First-principles data

compound	space group	method	result	observed
YB3O6	C2	r²SCAN	density ρ 4.25 g/cm3; cohesive energy (E_coh) 6.83 eV atom⁻¹	-
orthorhombic GdPdSi	Pnma, no. 62	r²SCAN	formation energy from the elements -0.96 eV atom⁻¹	-
CsCl-type thallium monochloride	-	the RPA on the volume (on PBEsol's orbitals)	RPA equilibrium volume 27.95 Å³/atom	volume 29.68 Å³/atom (diffraction)
monoclinic LaCuSe2	P21/c, no. 14	r2SCAN+rVV10	density ρ 6.52 g/cm3; energy relative to the most stable decomposition products -13 meV per atom; cohesive energy (E_coh) 4.99 eV atom⁻¹	density 6.65 g/cm³ (monoclinic, X-ray)